{"compound": "wurtzite BeTe", "space_group": "P6_3mc", "system": "uniaxial strain ∥ [11-20]: +1.5%", "method": "SCAN", "calculated Eg (direct) [eV]": 2.964, "lab value": "unstrained BeTe (F-43m): smallest direct gap = 4.1 eV (298 K)"}
{"compound": "ordered AlAs0.5Sb0.5", "space_group": "R3m", "system": "+2.4% biaxial strain in (10-10), no Poisson relaxation", "method": "PBE0@PBE", "calculated Eg (direct) [eV]": 1.393}
{"compound": "cubic perovskite CaSnO3", "space_group": "Pm-3m", "method": "rSCAN", "calculated Eg (direct) [eV]": 3.621}
{"compound": "InP", "system": "ε = +2.4% along [001], all other strain components zero", "method": "PBE0", "calculated Eg (direct) [eV]": 1.806, "lab value": "unstrained InP (zincblende, F-43m): band gap = 1.42 eV"}
{"compound": "TiSiC2", "space_group": "P3m1", "system": "+2.4% biaxial strain in (0001), no Poisson relaxation", "method": "HSE06 hybrid DFT", "calculated Eg (direct) [eV]": 1.761}
{"compound": "Ruddlesden–Popper Li2SrNb2O7", "space_group": "Cmcm", "system": "uniaxial strain ∥ [010]: -1.5%", "method": "HSE06@PBE", "calculated Eg (direct) [eV]": 3.749}
{"compound": "ordered GeS0.5Se0.5", "space_group": "Pmn2_1", "method": "GLLB-SC", "calculated Eg (direct) [eV]": 1.720, "lab value": "GeS0.5Se0.5 (alloy, Pnma): smallest direct gap = 1.38 eV (polarised absorption and photoreflectance)"}
{"compound": "GaSe", "system": "sheet", "method": "HSE06 hybrid DFT", "calculated Eg (direct) [eV]": 2.723}
{"compound": "rutile SnO2", "space_group": "P42/mnm", "system": "+2.4% biaxial strain in the (110) plane, other dimensions held", "method": "LAK", "calculated Eg (direct) [eV]": 1.319, "lab value": "unstrained SnO2 (P42/mnm): band gap = 3.6 eV (300 K, optical)"}
{"compound": "raspite-type PbWO4", "method": "HSE06 hybrid DFT", "calculated Eg (direct) [eV]": 3.636, "lab value": "optical gap = 3.75 eV (6 K, exciton band from reflectance with Kramers-Kronig analysis)"}
{"compound": "PbSi7", "space_group": "I-42m", "method": "DFT (PBE)", "remark": "doubtful: the gap is so narrow that the bands may be crossed or inverted", "calculated Eg (direct) [eV]": 0.505}
{"compound": "La2ScAlO6", "space_group": "P4/mmm", "method": "SCAN", "calculated Eg (direct) [eV]": 3.385}
{"compound": "Cd3Ga2SnO8", "space_group": "Cm", "system": "biaxially strained by +2.4% in the (001) plane", "method": "HSE06@PBE", "calculated Eg (direct) [eV]": 2.007}
{"compound": "Ba3HfTi2O9", "space_group": "Amm2", "system": "uniaxial strain ∥ [001]: +1.2%", "method": "DFT (PBEsol)", "calculated Eg (direct) [eV]": 2.887}
{"compound": "Ga3P2As", "space_group": "P3m1", "method": "HSE06@PBE", "calculated Eg (direct) [eV]": 2.105}
{"compound": "CaO2", "space_group": "I4/mmm", "method": "PBE0", "calculated Eg (direct) [eV]": 5.794}
{"compound": "LaTaO4", "space_group": "P2/c", "system": "ε = +1% along [001], all other strain components zero", "method": "PBE0", "calculated Eg (direct) [eV]": 6.565}
{"compound": "LuYO3", "space_group": "P3m1", "method": "GW (G0W0 from PBE)", "remark": "doubtful", "calculated Eg (direct) [eV]": 4.418}
{"compound": "MoS2", "system": "sheet, +3% uniaxial strain along a shortest lattice vector", "method": "HSE06 hybrid DFT", "calculated Eg (direct) [eV]": 2.141}
{"compound": "InGaAlAs3", "space_group": "P3m1", "method": "DFT (PBE)", "remark": "doubtful: the gap is so narrow that the bands may be crossed or inverted", "calculated Eg (direct) [eV]": 0.031}
{"compound": "ZrGe2SiO8", "space_group": "Cmmm", "system": "biaxially strained by +0.8% in the (001) plane", "method": "HSE06@PBE", "calculated Eg (direct) [eV]": 4.000}
{"compound": "WSe2", "system": "sheet, +4% biaxial strain in its plane", "method": "HSE06 hybrid DFT", "calculated Eg (direct) [eV]": 1.639}
{"compound": "InS", "system": "sheet, uniaxially strained in-plane by -1.5%, normal to a shortest lattice vector", "method": "HSE06@PBE", "calculated Eg (direct) [eV]": 3.004}
{"compound": "ordered Sn0.375Ge0.625S0.5Se0.5", "system": "sheet", "method": "HSE06 hybrid DFT", "calculated Eg (direct) [eV]": 1.276}
{"compound": "1T-SnSSe", "method": "PBE+D3(BJ)", "calculated Eg (direct) [eV]": 1.232}
{"compound": "Ga2AlAs3", "space_group": "Imm2", "system": "biaxially strained by +3% in the (001) plane", "method": "HSE06@PBE", "calculated Eg (direct) [eV]": 1.141}
{"compound": "WMoSe4", "space_group": "C2/m", "system": "-3% uniaxial strain along [010]", "method": "optB88-vdW", "calculated Eg (direct) [eV]": 1.158, "lab value": "unstrained WMoSe4 (alloy, P63/mmc): smallest direct gap = 1.56 eV (optical absorption at room temperature)"}
{"compound": "TiO2", "space_group": "P3_221", "system": "using the SnO2 cell parameters", "method": "DFT-LDA", "calculated Eg (direct) [eV]": 3.725, "lab value": "unstrained TiO2 (anatase, I41/amd): smallest direct gap = 3.5 eV"}
{"compound": "ordered Sn0.5Ge0.5O2", "space_group": "Pmn2_1", "method": "r2SCANh", "calculated Eg (direct) [eV]": 2.584}
{"compound": "CaSO4", "space_group": "F-43m", "method": "DFT (PBEsol)", "calculated Eg (direct) [eV]": 5.163}
{"compound": "YScInN3", "space_group": "Cm", "system": "under +4.5% shear between [001] and [010]", "method": "PBEsol0", "calculated Eg (direct) [eV]": 2.925}
{"compound": "Al2PAs", "space_group": "R3m", "system": "-3.6% biaxial strain in the (11-20) plane", "method": "GW (G0W0 from PBE)", "calculated Eg (direct) [eV]": 2.560}